Computed values

Within HSE06, tetragonal Zr4In2N (I41/amd) is found to have a mean density of states in a window of roughly ±0.4 eV centred on EF of 0.449 states/eV per atom.
Within MVS, a neutral Sc vacancy (site 1 of 3) in Y2Sc3InN6 (Pm) (24-atom cell) (remark: doubtful: the moment doesn't fit the electron count, so bands are partly filled on this k-mesh) is found to have a calculated maximum gap around the Fermi energy of 1.118 eV and a calculated E_gap (HOMO-LUMO) of 0.000 eV.
The (110) surface of ZnInSn (F-43m) (4.6 Å film) was studied in HISS (remark: doubtful: it includes the strain energy of another functional's geometry), where its surface energy σ equals 0.5 J/m².
Si substituting for Ga in InGaS3 (P61) (1 in 6) was studied in WC, where its calculated maximum gap around the Fermi energy equals 1.789 eV and its calculated E_gap (HOMO-LUMO) equals 0.000 eV. When undoped InGaS3 (P61) is measured, the band gap is 2.73 eV (imaging spectroscopic ellipsometry).
Al replacing Sc (Al_Sc) in trigonal YSc2N3 (P-3m1) (1 in 8) was studied in PET-OMat-S (machine-learned potential), where its energy of substitution equals 2.5 eV.
Within HSE06+D3(BJ), an atomically thin sheet of hexagonal vanadium diselenide (P63/mmc) (2 layers) is found to have a mean density of states in a window of roughly ±0.2 eV centred on EF of 0.124 states/eV per atom, a spin polarization near the Fermi level of 68.33 % and a maximum site-projected spin moment of 1.364 μB.
Within r2SCAN, a neutral vacancy on the P sublattice (V_P) in tetragonal LiNi2P2 (I4/mmm) (25-atom cell) is found to have a mean density of states in a window of roughly ±0.4 eV centred on EF of 0.518 states/eV per atom.
A neutral H interstitial in Sc3Ru3Ge2Si (P-62m) (27-atom cell) was studied in HSE06, where its mean density of states in a window of roughly ±0.4 eV centred on EF equals 0.215 states/eV per atom.
Ag replacing Pd (Ag_Pd) (next to 4 Cr and 8 Pd) in tetragonal VCrPd6 (P4/mmm) (1 in 24) was studied in SOGGA, where its mean density of states in a window of roughly ±0.4 eV centred on EF equals 0.988 states/eV per atom, its spin polarization near the Fermi level equals 57.71 %, its total spin moment per cell equals 14.96 μB and its maximum site-projected spin moment equals 3.112 μB.
Within PBEsol, TaV2N (C2/m) is found to have a calculated E_gap of 0.0 eV.
monoclinic Ba3Au2In7 (C2/m) was studied in HSE06, where its mean density of states in a window of roughly ±0.4 eV centred on EF equals 0.395 states/eV per atom.
Within r2SCAN+D3(BJ)-ATM+SOC, orthorhombic WPd4Au(110) surface (Pmmm) (6.8 Å film) (remark: doubtful: it includes the strain energy of another functional's geometry) is found to have a surface energy σ of 1.9 J/m².
Pd5AgAu2 (Cmmm) was studied in PBEsol, where its longitudinal sound velocity vl (polycrystalline) equals 4.269 km/s, its speed of sound (shear waves, polycrystal) equals 1.933 km/s and its elastic Debye temperature θD equals 261.0 K.
Si replacing P (Si_P) in tetragonal NaAg2PS4 (I-42m) (1 in 4) was studied in PBEsol, where its energy of substitution equals -0.7 eV.
orthorhombic In3Ga2As3Sb2(100) surface (Imm2) (4.3 Å film) was studied in HISS, where its calculated minimum direct band gap equals 1.474 eV.
Within PBEsol, Al replacing Ni (Al_Ni) in tetragonal nickel chromite (1 in 4) (remark: doubtful) is found to have a unit cell dimension a of 5.811 Å, a unit-cell edge length c of 8.260 Å, a mean dopant–neighbour distance over the 4 closest atoms of 1.814 Å and a volumetric strain based on volume per atom of 0.774 %.
monoclinic arsenic tritelluride (C2/m) was studied in r2SCAN+D3(BJ), where its G_VRH equals 23.41 GPa, its Young's modulus E in the Hill approximation equals 57.33 GPa and its Poisson's ratio (Hill) equals 0.225.
Within r2SCAN, the (110) surface of SrCaPdGa (Amm2) (10.7 Å film) is found to have a mean density of states in a window of roughly ±0.2 eV centred on EF of 0.643 states/eV per atom.
A neutral Ni-on-Si antisite defect (Ni_Si) (site 2 of 2) in cubic HfTi3Ni4Si4 (P-43m) (24-atom cell, from the pure elements) was studied in MACE-MPA-0 (machine-learned potential), where its energy of formation equals 2.3 eV.
hexagonal diiron silicide(10-10) surface (P-62m) (16.7 Å film) was studied in HSE06, where its mean density of states in a window of roughly ±0.2 eV centred on EF equals 0.294 states/eV per atom, its spin polarization near the Fermi level equals -25.36 % and its maximum site-projected spin moment equals 2.977 μB.
Within PBEsol, a neutral vacancy on the Ge sublattice (V_Ge) (site 1 of 3) in tetragonal La2Pd3RuGe4 (P-4m2) (30-atom cell) is found to have a mean density of states in a window of roughly ±0.4 eV centred on EF of 0.549 states/eV per atom.
A neutral vacancy on the W sublattice (V_W) in trigonal CoNiW2P4 (P-3m1) (32-atom cell) was studied in PBEsol+DMFT, where its maximum dynamically screened moment of a d shell in the paramagnetic state equals 0.076 μB and its largest unscreened (instantaneous) d-shell local moment equals 1.318 μB.
monoclinic SnIrPtO6 (Cm) was studied in TASK, where its magnetic moment per atom equals 0.1 μ_B/atom.
Within HSE06, tetragonal ordered W1.5Mo1.5Ni (P4mm) is found to have a mean density of states in a window of roughly ±0.4 eV centred on EF of 0.656 states/eV per atom.
thenardite-type cadmium orthosilicate was studied in PBEsol, where its volume per atom equals 12 Å3/atom.
monoclinic BaLaAgS3(010) surface (P21/m) (4.2 Å film) was studied in HSE06, where its calculated E_gap equals 3.1 eV.
tetragonal Hf2CuIn(100) surface (I4/mmm) (6.6 Å film) was studied in PBEsol, where its mean density of states in a window of roughly ±0.2 eV centred on EF equals 1.187 states/eV per atom.
Mg2Y3 (P4/mmm) was studied in MEAM (force field), where its c44 equals 29.59 GPa, its Poisson's ratio (Hill) equals 0.294, its longitudinal sound velocity vl (polycrystalline) equals 4.411 km/s, its speed of sound (shear waves, polycrystal) equals 2.380 km/s and its elastic Debye temperature θD equals 260.8 K.
A neutral O interstitial in Cd3Sn3WO12 (R3) (38-atom cell, from the pure elements) was studied in PBEsol, where its energy of formation equals 1.0 eV.
monoclinic SnTaO3(100) surface (C2) (5.2 Å film) was studied in HSE12, where its ionisation energy equals 6.0 eV.
Within HSE12, RbCaCO3F (P-6m2) is found to have a calculated E_gap of 6.6 eV.
La2Cu3GaGe4 (P-4m2) was studied in PBEsol, where its mean density of states in a window of roughly ±0.4 eV centred on EF equals 0.276 states/eV per atom.